Simulation summary

Task: estimate the HSE06@PBE result for ordered RuGe$_{0.25}$Si$_{0.75}$ in R3 (-1% biaxial strain in the (0001) plane) (remark: doubtful: the step to a band edge, which was taken from another method's bands, may not hold here).
Answer: calculated energy band gap 0.2 eV

Task: estimate the MACE-MPA-0 (machine-learned potential) result for ZrHfNbN3 in Imm2.
Answer: ΔH$_f$ -1.5 eV per atom

Task: estimate the GGA-PBE result for PbVN2 in R-3m.
Answer: V/N 13 Å³/atom

Q: What does GGA-PBE give for FePt$_2$Al in P4/mmm?
A: The V/N is 14 Å³/atom.

Q: What does MS2 give for B3 hafnium mononitride?
A: The V/N is 14 Å³/atom.
In experiments on HfN (Fm-3m), the volume is 11.53 Å³/atom (diffraction).

Task: estimate the GGA-PBE result for a sheet of PbI2.
Answer: valence band maximum below the vacuum level 6.4 eV

Task: estimate the r²SCAN result for ordered Ge$_{0.25}$Si$_{0.75}$O$_2$ in C2 (+2% biaxial strain in the (001) plane).
Answer: V/N 15 Å³/atom

Q: What does GGA-PBEsol give for GaBP$_2$ in P$\bar{3}$m1?
A: The ΔH$_f$ is 0.2 eV per atom.

Task: estimate the RPBE+D3 result for Ag$_3$Bi$_2$SbS$_6$ in P$\bar{3}$m1.
Answer: calculated minimum direct band gap 0.836 eV

Q: What does r²SCAN give for YGa3 in Pm-3m (on the lattice of YAl3)?
A: The compression modulus is 74 GPa.

Task: estimate the GGA-PBE result for ordered Mg$_{0.4}$Zn$_{0.6}$O in Imm2 (-3% uniaxial strain along [100]) (remark: doubtful).
Answer: hole conductivity effective mass (directional harmonic mean) 0.775 m_e

Task: estimate the GGA-PBE result for PbTiO3 in R3m.
Answer: m$_e$* 1.37 m_e

Task: estimate the GGA-PBEsol result for ordered Zr$_{0.25}$Ti$_{0.75}$Si in Pmmm.
Answer: ΔH$_f$ -0.6 eV per atom

Task: estimate the Stillinger-Weber (force field) result for ordered Cd$_{0.5}$Hg$_{0.5}$Se$_{0.5}$Te$_{0.5}$ in P3m1.
Answer: compression modulus 47 GPa

Q: What does GW (G0W0@PBE) give for HfSnO4 in Cmmm (+3% uniaxial strain along [100], other dimensions held)?
A: The calculated minimum direct band gap is 3.337 eV.

Task: estimate the GGA-PBEsol result for BiAlH$_6$ in Fm$\bar{3}$m.
Answer: near-Fermi-level density of states (DOS, window half-width ≈ 0.2 eV) 0.101 states/eV per atom